With r2SCAN+rVV10, we obtain for chalcopyrite CuBSe2 (110) [I-42d] a surface energy of 0.46 J/m^2.
With r2SCAN+rVV10, we obtain for B4 magnesium selenide a calculated direct gap Eg^dir of 3.32 eV. As measured, MgSe (zinc blende, F-43m) has a band gap of 4.05 eV (300 K).
Calculations on substitutional B on the Si site (B_{Si}) in ordered Ge0.5Si0.5O2 [P3_121] with r2SCAN, against HSE06's band edges yield an acceptor charge transition level referenced to the VBM of 2.66 eV and an energy separation between the deepest defect level and the nearest band edge of 2.66 eV.
With an optimally tuned hybrid (PBE-based), we obtain for BaAg2SnS4 [I222] an optimally tuned αSR of 27.8 % and a Wannier spread Ω of the orbital used for tuning of 2.29 Å².
Calculations on TlBrF (111) [P4/mbm] with r2SCAN+rVV10 yield a surface energy of 0.20 J/m^2.
Calculations on LuAgSn [P-62m] with r²SCAN yield a surface energy γ of the lowest-energy face in its most stable termination of 1.03 J/m^2.
Calculations on the (10-10) surface of WN2 (tungsten dinitride) [P6_422] with r²SCAN yield a VBM depth below vacuum of 6.33 eV.
Calculations on rhombohedral cadmium metastannate (pH: 7) with a Pourbaix diagram (r2SCAN, with tabulated energies of ions and oxides) yield a Gibbs free energy relative to the stable Pourbaix phases at 1.23 V and pH 7 of 0.06 eV per atom, a dissolved plus gaseous atom fraction on an O- and H-free basis (pH = 7, E = 1.23 V) of 50 % and a V(O-containing solid products)/V(parent) at pH 7, E = 1.23 V of 0.6.
Calculations on Zn2GeSiN4 [Pmn2_1] with HSE06 yield a calculated direct gap Eg^dir of 3.51 eV.
With r²SCAN, we obtain for Ti16CoSi31 [C2] (remark: the magnetic order is undecided) a maximum magnetic moment on an individual atom of 1.74 μ_B, a saturation magnetic polarisation Js of 0.03 T, a modulus of the electron spin polarization P(EF) of 2 % and an energy of the lowest non-ferromagnetic order relative to the ferromagnetic state of 1 meV per magnetic atom.
With r²SCAN, we obtain for CaNiAl9 (11-20) [P6_3/mmc] (without spin polarization) a surface energy of 1.01 J/m^2.
Calculations on CdBe4Te5 [I-4m2] with r2SCAN+rVV10 yield a shear elastic modulus of 32 GPa and an E-modulus of 81 GPa.
With r²SCAN, we obtain for La3Ni2Cu3 [Cmcm] a shear elastic modulus of 16 GPa and an E-modulus of 44 GPa.
With r²SCAN, we obtain for Li4FeNbW2O12 [P1] a bulk elastic modulus of 117 GPa.
Calculations on Na2AgF4 [P2_1/c] with r²SCAN (remark: the magnetic order is undecided) yield a net magnetization of 0.14 μB/atom.
With HSE06, we obtain for Na2Mg(SO3)2·2H2O [P-1] a calculated bandgap of 6.64 eV.
Calculations on Ti4InN2 (023) [Cmcm] with r²SCAN yield a surface energy of 1.77 J/m^2.
With r²SCAN, we obtain for CaCu2O4 [I4_1/a] an average volume per atom of 10.9 A^3/atom.
With r²SCAN, we obtain for a neutral N vacancy defect (Vac_{N}) in Hf2N (dihafnium nitride) [P4_2/mnm] a change in total cell magnetization due to one vacancy of 0.00 μ_B.
Calculations on Ti3SiN [Cmcm] with r²SCAN yield a net magnetization of 0.00 μB/atom.
Calculations on ordered KTe0.5S1.5 [P2_1/c] with r2SCAN+rVV10 yield a Debye sound velocity of 1.96 km/s, a maximum sound velocity over all directions of 3.72 km/s, a minimum acoustic velocity v_min over all propagation directions of 1.40 km/s, a characteristic acoustic impedance of the polycrystalline material of 8.6 MRayl and a κ_min (Cahill, 300 K) of 0.37 W/mK.
Calculations on Ca2Pt7InP3 [I-4m2] with r²SCAN yield a shear elastic modulus of 51 GPa and an E-modulus of 139 GPa.
Calculations on pyrochlore La2Ti2O7 [Fd-3m] with r2SCAN+rVV10 yield a net magnetization of 0.00 μB/atom.
With r²SCAN, we obtain for Ag2Zn(CO3)2 [R-3] a calculated direct gap Eg^dir of 2.21 eV.
Calculations on Zr2TaC2 [Fddd] with r²SCAN yield an average volume per atom of 14.6 A^3/atom.
With r²SCAN, we obtain for chalcopyrite CuGaSe2 [I-42d] an average volume per atom of 21.8 A^3/atom. As measured, it has a volume of 21.76 Å³/atom (293 K, diffraction).
Calculations on the (110) surface of ZrTaTc2 [Fm-3m] with r²SCAN yield a surface energy of 2.73 J/m^2.
Calculations on Ti on Ag's site in Ag2HgGeTe3S [Cm] with the study of a defect (r2SCAN+rVV10, against HSE06's band edges) yield a defect formation energy (DFE) with EF at the center of the band gap, under defect-favoring growth conditions of 2.44 eV.
Calculations on a neutral Ag vacancy in Ag2BiCuSe4 [I-42m] with r2SCAN+rVV10 yield a change in total cell magnetization due to one vacancy of 0.00 μ_B.
Calculations on Tm2AlC [P6_3/mmc] with r²SCAN yield an average volume per atom of 20.8 A^3/atom.
Calculations on Ca3H5Cl [Cmcm] with r²SCAN yield an average volume per atom of 13.7 A^3/atom.
With r²SCAN, we obtain for La3Pd4Ge4 (107) [Immm] a work function of 3.67 eV.